First-principles data

Formula & Space group & Case & lab value & Method & Remark & Highest phonon wavenumber at q = 0 (without LO–TO splitting) [1/cm] \\
\hline
Zr2S & P63/mmc & +0.75% uniaxial strain along [0001] & - & GGA-PBEsol & without LO-TO splitting & 326 \\
Pd2HfGe2 & I4/mmm & - & - & PET-OMat-S (machine-learned potential) & without LO-TO splitting & 306 \\
Tl$_{2}$VF$_{4}$ & I4/mmm & +0.8% biaxial strain parallel to (001) & - & PET-OMat-S (machine-learned potential) & without LO-TO splitting & 412 \\
Al$_{6}$Ga$_{2}$Ni & P$\bar{6}$2m & - & - & GGA-PBEsol & without LO-TO splitting & 323 \\
Y2ScInN4 & Cmmm & -3% uniaxial strain along [010] & - & GGA-PBEsol & without LO-TO splitting & 646 \\
ordered Hg$_{0.5}$Zn$_{0.5}$S$_{0.75}$Te$_{0.25}$ & P3m1 & - & - & MACE-MPA-0 (machine-learned potential) & without LO-TO splitting & 294 \\
ordered Mo$_{0.75}$W$_{0.25}$N & P$\bar{6}$m2 & -1.6% axial strain in the [11$\bar{2}$0] direction & - & GGA-PBEsol & without LO-TO splitting & 608 \\
Ba2Cu2CoO2S2 & I4/mmm & at 3 GPa & - & GGA-PBEsol & without LO-TO splitting & 529 \\
trigonal barium silicide & - & - & BaSi2 (orthorhombic, Pnma): highest zone-centre phonon = 486 cm⁻¹ (film, Raman microscopy) & HSE & without LO-TO splitting & 411 \\
ordered In$_{0.6}$Ga$_{0.2}$Al$_{0.2}$N & R3m & - & - & r²SCAN & without LO-TO splitting & 782 \\
Al5P3BiSb & R3m & +5.4% shear strain between [1-100] and [0001] & - & r²SCAN & without LO-TO splitting & 442 \\
Al$_{2}$TaHf$_{3}$C$_{2}$ & P3m1 & - & - & GGA-PBEsol & without LO-TO splitting & 637 \\
Zr$_{3}$HfSc & Cm & +1.6% biaxial strain parallel to (001) & - & PET-OMat-S (machine-learned potential) & without LO-TO splitting & 179 \\
CuPtCo & P4/nmm & - & - & GGA-PBEsol & without LO-TO splitting & 263 \\
Ti4IrCu3 & P4mm & - & - & MACE-MPA-0 (machine-learned potential) & without LO-TO splitting & 275 \\
Ca$_{2}$SrNAs & P4/mmm & - & - & HSE & without LO-TO splitting & 344 \\